First-principles data

r2SCAN+rVV10 predicts that Sr14K2Ge3Te9 (space group P2) has a volume of 34 Å³/atom.
r2SCAN predicts that BiHgRe2Nb2Ti2 (space group Pmma) has a volume of 19 Å³/atom.
r2SCAN+rVV10 predicts that Mg3K2Cl8 (space group R-3m) has a volume of 26 Å³/atom.
r2SCAN gives HfTa (space group P4/nmm) a volume of 20 Å³/atom.
r2SCAN predicts that LiGdAg3Ir3S8O32 (space group P-1) has a volume of 13 Å³/atom.
r2SCAN predicts that Pt2Pd2Co (space group P2/m) has a volume of 15 Å³/atom.
r2SCAN gives CdLi2SiS4 (space group P-421m) a volume of 21 Å³/atom.
r2SCAN predicts that K2NbMo7S16 (space group P1) has a volume of 23 Å³/atom.
r2SCAN+rVV10 predicts that CuCo4Pd2Te12 (space group C2) has a volume of 23 Å³/atom.
r2SCAN predicts that LaNiB (space group P4/nmm) has a volume of 18 Å³/atom.
r2SCAN predicts that Cs3Sc8Zr4O8N8 (space group P321) has a volume of 14 Å³/atom.
r2SCAN gives Zr10Sc10Sr4BaSb10S5 (space group I4/m) a volume of 24 Å³/atom.
r2SCAN+rVV10 predicts that MgCa4Te2S3 (space group R-3m) has a volume of 25 Å³/atom.
r2SCAN gives AlGaMgTe4 (space group I-4) a volume of 33 Å³/atom.
r2SCAN+rVV10 gives InCuGeSe4 (space group I-4) a volume of 25 Å³/atom.
r2SCAN+U+rVV10 predicts that NbFeMn2O6 (space group R3) has a volume of 11 Å³/atom.
r2SCAN+rVV10 predicts that NaBiO3 (space group Fddd) (no spin) has a volume of 15 Å³/atom. Experiment gives NaBiO3 (R-3) a volume of 14.31 Å³/atom (diffraction).
r2SCAN predicts that half-Heusler BiCuMg has a volume of 21 Å³/atom.
rev-vdW-DF2 predicts that bismuth sulfoiodide (BiSI) (space group P-3m1) has a volume of 33 Å³/atom. In the lab, BiSI (Pnma) shows a volume of 29.62 Å³/atom (diffraction).
r2SCAN predicts that IrZn2 (space group I4/mmm) has a volume of 14 Å³/atom.
r2SCAN predicts that Li4Zn27TeO32 (space group P-4) has a volume of 12 Å³/atom.
r2SCAN+U+rVV10 gives CrNi2Cl6 (space group C2/m) a volume of 21 Å³/atom.
r2SCAN+D4 predicts that Bi4Hg3 (space group R-3m) has a volume of 32 Å³/atom.
r2SCAN+rVV10 gives K2NiC2N2 (space group P42/mnm) a volume of 21 Å³/atom.